Calculated properties

optB88-vdW run on CuAl3 (P-3m1, no. 164), neutral copper vacancy defect (VCu), 36-atom cell, Cu-rich (remark: doubtful: it includes the strain energy of another functional's geometry) finished: formation energy = 0.5 eV
DFT-PBEsol run on Mg3Cd4Hg2Zn3S12 (P31m, no. 157) finished: mh* (harmonic average over directions) = 0.391 m0, MgCd2ZnS4–MgHg2ZnS4 mixing energy (P3m1 endmembers as reference) = 0.091 meV/atom
DFT-r2SCAN run on hcp Y (P63/mmc) finished: density of states N(E) averaged over approximately EF ± 0.4 eV = 1.637 states/eV per atom
DFT-r2SCAN run on ordered Ge0.75Si1.25C (Pm, no. 6) finished: lattice parameter a = 4.871 angstrom, unit-cell edge length b = 3.001 angstrom, length of lattice vector c = 11.18 angstrom, mass per unit volume = 4.132 g/cc, average nearest-neighbour interatomic distance = 1.933 angstrom, ∠(a, c) of the conventional cell = 92.28 deg
DFT-r2SCAN run on IrAl, slab model of the (110) surface, about 11 Å thick finished: work function φ = 5.2 eV
PBE+D3(BJ) run on ZrSnS2Se2 (P2/m, no. 10), 2D sheet, 3 layers finished: work function φ = 6.1 eV
DFT-PBE run on Ni3Sn2S2 (R-3m) finished: mass per unit volume = 6.721 g/cc, average nearest-neighbour interatomic distance = 2.346 angstrom, lattice parameter a = 5.562 angstrom, length of lattice vector c = 13.21 angstrom, avg. distance from Sn to its 6 NNs = 2.753 angstrom; vs experiment: density 6.97 g/cm³ (rhombohedral, calculated from X-ray cell), a = 5.465, c = 13.196 Å (powder X-ray diffraction)
PBE+D3 run on BiSbSeTe2 (R3m, no. 160), 2D sheet, 1 layer finished: theoretical lowest direct band-gap energy E_dir = 1.088 eV
DFT-PBE run on ordered MgSn0.5Si0.5N2 (I-4, no. 82), (1 0 0) face, 7.1 Å film finished: work function φ = 5.4 eV
DFT-PBEsol run on β-Si3N4, (0001) face, 5.8 Å film finished: EA = 3.9 eV; vs experiment: Si3N4 (amorphous): electron affinity 2.1 eV
DFT-r2SCAN run on KLi4NbO5 (P-1), neutral O vacancy (site 4 of 5), 44-atom cell finished: mean outward NN displacement Δr around the defect = 0.005 angstrom, largest host-atom relaxation distance = 0.303 angstrom
SevenNet-l3i5 (machine-learned potential) run on ordered Zr0.75Ti0.25O2 (I-42m, no. 121), neutral oxygen vacancy defect (VO) (4-fold site), 24-atom cell, from the pure elements finished: formation energy = 5.5 eV
DFT-PBE run on CeFeSi (P4/nmm, no. 129) finished: theoretical E_gap = 0.0 eV
DFT-PBE run on L12 Fe3Ge, (1 1 1) face, 8.3 Å film finished: density of states N(E) averaged over approximately EF ± 0.2 eV = 0.664 states/eV per atom, electron spin polarization in an energy window around EF = -47.80 %, highest spin moment of any atom = 2.300 μB
DFT-PBEsol run on LiSb (P4/mmm, no. 123) (remark: doubtful) finished: density of states N(E) averaged over approximately EF ± 0.4 eV = 0.340 states/eV per atom
DFT-PBE run on Li4Sc2TaNbS8 (C2/m) finished: density of states N(E) averaged over approximately EF ± 0.4 eV = 0.359 states/eV per atom